Simulation summary

Compound  Symmetry  Functional  Mean electron effective mass [m_e]  experiment
AlGa2N3  No. 31  r²SCAN  0.24  -
Tl3NbS4  I-43m  r²SCAN  1.92  -
Al2CuKTe4  No. 40  r²SCAN+rVV10  0.77  -
edgarbaileyite (Hg6Si2O7)  -  r²SCAN  0.88  -
MoSBr  F-43m  r²SCAN+rVV10  0.78  -
CaSnB2O6  No. 148  r²SCAN  0.72  -
B1 AgCl  -  r²SCAN  0.29  electron mass = 0.302 m_e
Cs2TlAsO3  R3m  r²SCAN  0.57  -
Cs2AsP2  No. 69  r²SCAN  1.15  -
Ac4O5Te  No. 164  r²SCAN  0.51  -
Ca3PN  No. 221  HSE06 with spin-orbit coupling where it matters  0.38  -
TlSbS2  No. 15  r²SCAN  0.57  -